## T′-phase lanthanum copper oxide, +0.8% equibiaxial strain in (100)
r²SCAN results
average volume per atom: 14.5 A^3/atom
measured: unstrained La2CuO4 (Cmce): volume = 13.58 Å³/atom (diffraction)